orthorhombic Ba₂VO₃H [Immm], at 3 GPa
functional: r2SCAN meta-GGA
atomic volume: 14.5 Å3/atom

anti-CdI2-type CTa₂
functional: DFT (PBEsol)
atomic volume: 13.6 Å3/atom
experimental value: volume = 13.77 Å³/atom (293 K, diffraction)

Hg3S2Se [P63mc], at 2 GPa
functional: r2SCAN meta-GGA
atomic volume: 26.4 Å3/atom

orthorhombic SrYMg₄Pt₂ [Amm2], -1% uniaxial strain along [100]
functional: DFT (PBEsol)
atomic volume: 22.4 Å3/atom

monoclinic neptunium disilicide [C2/c], +1.2% uniaxial strain along [010]
functional: DFT (PBEsol)
atomic volume: 17.8 Å3/atom

Ca4GeTeSe4 [I4/m]
functional: DFT (PBEsol)
atomic volume: 25.8 Å3/atom

α-AgGaO2 [R-3m]
functional: DFT-LDA
atomic volume: 11.4 Å3/atom
experimental value: AgGaO2 (Pna21): volume = 13.59 Å³/atom (293 K, diffraction)

rhombohedral LaRu₂FeO₆ [R3], +1.2% biaxial strain in the (0001) plane
functional: SevenNet-l3i5 (machine-learned potential)
atomic volume: 12.0 Å3/atom

tetragonal Pt₂Ag [I4/mmm]
functional: DFT (PBEsol)
atomic volume: 15.5 Å3/atom

hexagonal hafnium ditelluride [P6₃mc], +0.8% biaxial strain in the (0001) plane
functional: r2SCAN+D3(BJ)
atomic volume: 31.6 Å3/atom

tetragonal BaPbRuGe₂ [I4mm]
functional: r2SCAN+rVV10
atomic volume: 23.6 Å3/atom

tetragonal MgSbAlTe₄ [I-4]
functional: r2SCAN meta-GGA
atomic volume: 35.5 Å3/atom